{"formula": "BaPdBi2", "sg": "Cmcm", "xc": "PBEsol", "incompressibility [GPa]": 55}
{"formula": "SrScNi2Ga2", "sg": "P-3m1", "xc": "PBEsol+DMFT", "calculated energy band gap [eV]": 0.00}
{"formula": "HgAlSbSe", "sg": "R3m", "xc": "PBEsol+U", "volume per atom [Å3/atom]": 28.8}
{"formula": "In2GaAlP4", "sg": "R3m", "case": "under biaxial strain of +0.8% in the (0001) plane", "xc": "GFN1-xTB (tight binding)", "volume per atom [Å3/atom]": 24.2}
{"formula": "C6H14N2", "sg": "P2_1/c", "case": "+2.25% (001) biaxial strain, out-of-plane dimension fixed", "xc": "r2SCAN+D3(BJ)-ATM", "average electron effective mass [m_e]": 1.33}
{"formula": "Mg4Nb2O9", "sg": "P6_3/m", "xc": "GW (G0W0 from r2SCAN)", "calculated energy band gap [eV]": 6.27}
{"formula": "TeAsCl", "sg": "P3m1", "xc": "evGW0@r2SCAN", "calculated minimum vertical band gap [eV]": 2.041}
{"formula": "Ag3P11", "sg": "Cm", "case": "under biaxial strain of -1.5% in the (001) plane", "xc": "PBEsol", "average electron effective mass [m_e]": 0.44}
{"formula": "Zr2CoNiSi2", "sg": "C2/m", "xc": "r²SCAN", "calculated energy band gap [eV]": 0.00}
{"formula": "Mg3LuSc2N3O3", "sg": "C2/m", "xc": "r²SCAN", "average electron effective mass [m_e]": 0.26}
{"formula": "Sn2In2Te5", "sg": "P3m1", "case": "P3m1 chemical order, 21% hetero-pairs", "xc": "MACE-MPA-0 (machine-learned potential)", "remark": "doubtful: it includes the strain energy of another functional's geometry", "total energy with respect to the P-3m1 configuration with 29% unlike-atom pairs [meV per atom]": 1.356}
{"formula": "CaH2Se2", "sg": "P-3m1", "case": "keeping the CaH2S2 lattice", "xc": "HSE06", "calculated minimum vertical band gap [eV]": 3.878}
{"formula": "U2Pt2In", "sg": "P4/mbm", "xc": "HSE06", "remark": "not the ground state", "average DOS within approximately ±0.2 eV of the Fermi level [states/eV per atom]": 0.580, "DOS spin polarization near E_F [%]": -6.54, "max. atomic spin moment m_s [μB]": 1.968}
{"formula": "Mn2AlSi", "sg": "I4/mmm", "case": "FM state", "xc": "PBEsol", "unit-cell edge length a [angstrom]": 3.736, "unit cell dimension c [angstrom]": 6.846, "calculated density [g/cm^3]": 5.732, "mean nearest-neighbour (NN) spacing [angstrom]": 2.534}
{"formula": "HfZrIr2Co2Pb2", "sg": "P-4m2", "xc": "LDA", "magnetic moment [μ_B/atom]": 0.20}
{"formula": "CdGd3O", "sg": "R-3m", "case": "uniaxially strained by -2% along [0001]", "xc": "HISS", "max. atomic spin moment m_s [μB]": 7.075}
{"formula": "FeHf2Ga2", "sg": "P4/mbm", "xc": "PBEsol", "average DOS within approximately ±0.2 eV of the Fermi level [states/eV per atom]": 0.600, "DOS spin polarization near E_F [%]": -15.63, "max. atomic spin moment m_s [μB]": 1.622}
{"formula": "Sr4SiGe3", "sg": "Cm", "xc": "PBEsol", "average DOS within approximately ±0.2 eV of the Fermi level [states/eV per atom]": 0.396, "G_VRH [GPa]": 30.19, "Young's modulus E in the Hill approximation [GPa]": 73.57, "Poisson's ratio (Voigt–Reuss–Hill average)": 0.218, "polycrystalline longitudinal sound velocity [km s⁻¹]": 4.322, "polycrystalline transverse sound velocity [km s⁻¹]": 2.594}
{"formula": "ZnS", "sg": "P6_3mc", "case": "uniaxially strained by +0.75% along [1-100]", "xc": "PBEsol", "average electron effective mass [m_e]": 0.17, "measured": "unstrained ZnS (phase not stated): electron mass 0.27 m_e (300 K, zincblende and wurtzite not distinguished)"}
{"formula": "C6H4F4Br2P2", "sg": "P-1", "xc": "rVV10", "calculated energy band gap [eV]": 2.54}
{"formula": "A15 V3Au", "case": "uniaxially strained by -2% along [110]", "xc": "r²SCAN", "calculated energy band gap [eV]": 0.00, "measured": "unstrained V3Au (A15, Pm-3n): band gap 0 eV (a metal, no gap)"}
{"formula": "Hf3RhFe2Al3", "sg": "P-62m", "xc": "r2SCAN+rVV10", "average DOS within approximately ±0.2 eV of the Fermi level [states/eV per atom]": 0.731}
{"formula": "Li2AgAsI6", "sg": "R-3", "case": "at 2 GPa", "xc": "B3PW91", "calculated energy band gap [eV]": 2.85}
{"formula": "TiSe", "sg": "Pnma", "case": "uniaxially strained by -1.6% along [001]", "xc": "r²SCAN", "unit-cell edge length a [angstrom]": 6.514, "lattice constant b [angstrom]": 3.486, "unit cell dimension c [angstrom]": 6.139, "calculated density [g/cm^3]": 6.044, "mean nearest-neighbour (NN) spacing [angstrom]": 2.533, "shortest center-to-vertex distance in the Se coordination polyhedron [angstrom]": 2.533, "measured": "TiSe (Pnma): a = 6.462, b = 3.494, c = 6.222 Å (X-ray diffraction, on the paper's own axes)"}
{"formula": "ordered Ga0.5Al0.5P", "sg": "P-4m2", "case": "under 2 GPa", "xc": "GFN1-xTB (tight binding)", "volume per atom [Å3/atom]": 21.3}
{"formula": "1T-HfSe2", "sg": "P-3m1", "xc": "r²SCAN", "calculated energy band gap [eV]": 0.79, "measured": "band gap 1.1 eV"}
{"formula": "KRbCd2Ir2Cl12", "sg": "C2", "case": "uniaxially strained by +1% along [100]", "xc": "GLLB-SC", "calculated minimum vertical band gap [eV]": 3.835}
{"formula": "C10H5FN2", "sg": "P-1", "case": "at 1.5 GPa", "xc": "LDA", "volume per atom [Å3/atom]": 9.3, "measured": "C10H5FN2 (P-1) at ambient pressure: volume 11.77 Å³/atom (293 K, diffraction)"}
{"formula": "AgGaSTe", "sg": "P3m1", "xc": "r2SCAN+rVV10", "calculated energy band gap [eV]": 0.00}
{"formula": "Cr2Pd2AgAu3", "sg": "Fmmm", "xc": "MACE-MPA-0 (machine-learned potential)", "G_VRH [GPa]": 48.34, "Young's modulus E in the Hill approximation [GPa]": 129.3, "Poisson's ratio (Voigt–Reuss–Hill average)": 0.338, "polycrystalline longitudinal sound velocity [km s⁻¹]": 3.950, "polycrystalline transverse sound velocity [km s⁻¹]": 1.956, "elastic-constant Debye temperature T_D [K]": 255.8}
{"formula": "Ag2ZnSiS2Se2", "sg": "C2", "xc": "PBEsol", "formation energy per atom [eV atom⁻¹]": -0.40}
{"formula": "MgSnSTe", "sg": "P4/mmm", "case": "under 2 GPa", "xc": "PET-OMAD-S (machine-learned potential)", "volume per atom [Å3/atom]": 24.2}